Computed values

We ran optB86b-vdW on As1 Fe1 Ni1 (P-62m) (moments aligned in the same direction) and found that its density of states N(E) averaged over approximately E_F ± 0.2 eV is 0.849 states/eV per atom, its spin polarisation near the Fermi level is -57.65 % and its maximum site-projected spin moment is 1.549 Bohr magnetons. We ran r²SCAN on Bi2 Cs1 Na1 O12 Ti4 (Amm2) (biaxially strained by -1.5% in the (001) plane) and found that its E_strain is 3.716 meV/atom and its average in-plane stress (tensile positive) is -2.769 GPa. Experimentally, RbCl (Fm-3m) has a band gap of 8.3 eV. We ran GW (G₀W₀@PBE) on rock-salt rubidium chloride and found that its computed minimum direct band gap is 7.842 eV. We ran r²SCAN on K1 Sb1 Se2 (P4/mbm) and found that its E_form is -0.55 eV atom⁻¹. When N (P42/mnm) (at 4 GPa) is calculated with LDA, the effective mass of electrons is 0.91 m_0. We ran LDA (VWN) on krypton (R-3m) (remark: doubtful: it includes the strain energy of another functional's geometry) and found that its energy relative to fcc is 3.80 meV/atom. When Cu1 P2 U1 (I4/mmm) (biaxially strained by +1.5% in the (001) plane) is calculated with PBEsol, the out-of-plane strain normal to (001) is -1.982 %. When Hg1 S2 Se2 Zn3 (R3m) (biaxially strained by -1% in the (0001) plane) is calculated with PBEsol, the average volume per atom is 21.9 Å^3/atom. We ran HSE06 on Al1 Pd6 Te1 (P4/mmm) and found that its E_form is -0.58 eV atom⁻¹. We ran PBEsol on Fr4 P2 Zn1 (R-3m) and found that its Debye temperature from elastic wave velocities is 105.2 K. When Br4 Cs2 I2 Ti1 (Immm) is calculated with PET-OMat-S (machine-learned potential), the lowest zone-center optical phonon frequency (negative if imaginary) is 15.85 cm⁻¹. When S9 Sb2 Si3 (P6_3/m) (biaxially strained by -2% in the (0001) plane) is calculated with TASK, the computed E_g is 2.92 eV. We ran LDA on Cu6Pb (R-3m) (remark: doubtful: it includes the strain energy of another functional's geometry) and found that its E_form is 0.17 eV atom⁻¹. When W2Pt2Se5Te3 (P3m1) is calculated with HSE06, the density of states N(E) averaged over approximately E_F ± 0.4 eV is 0.247 states/eV per atom. When K2Fe2AlGaH12 (C2) (+3% biaxial strain in the (001) plane, other dimensions held) is calculated with HSE06, the computed minimum direct band gap is 3.484 eV. Experimentally, FeB (Pnma) at ambient pressure has an ordered moment of 1.1 μB (for Fe, 4 K, magnetisation). When FeB (I41/amd) (at 10 GPa) is calculated with vdW-DF-cx, the density of states N(E) averaged over approximately E_F ± 0.2 eV is 0.707 states/eV per atom, the spin polarisation near the Fermi level is -65.81 % and the maximum site-projected spin moment is 1.351 Bohr magnetons. We ran r²SCAN on palmierite-type strontium orthovanadate (+2% biaxial strain in (10-10), no Poisson relaxation) and found that its E_strain is 7.162 meV/atom and its average in-plane stress (tensile positive) is 4.152 GPa. Experimentally, FeSi (P213) has a formation enthalpy of -78 kJ/mol. We ran PBEsol on FeSi (P6/mmm) and found that its E_form is -0.41 eV atom⁻¹. When AgInS (Ima2) is calculated with rev-vdW-DF2 (remark: doubtful: it relaxed to a cell whose proportions differ from the given one's by over 8%), the E_form is -0.16 eV atom⁻¹. We ran r²SCAN on orthorhombic cadmium titanate (Pnma) (uniaxial strain ∥ [001]: -1.6%) and found that its first-shell Ti bond distance (max.) is 1.981 Å and its mean transverse strain ε_trans is 0.494 %. When C2 N4 O4 Te3 (C2/c) (uniaxial strain ∥ [100]: +2%) is calculated with HSE06+D3, the average volume per atom is 19.1 Å^3/atom. We ran MS1 on Cs1 K1 Se1 Te1 (P3m1) and found that its hole eff. mass (directional harmonic avg.) is 2.127 m_0. We ran PET-OMat-S+D3(BJ) (machine-learned potential) on Ga6 S3 Se2 Te1 (P3m1) (remark: without LO-TO splitting) and found that its highest Γ-point phonon frequency is 328 cm⁻¹. When Co5 Cu7 (Cmmm) is calculated with PBEsol, the longitudinal sound velocity v_l (polycrystalline) is 5.659 km/s, the transverse sound velocity v_t of the polycrystalline aggregate is 2.913 km/s and the Debye temperature from elastic wave velocities is 437.7 K.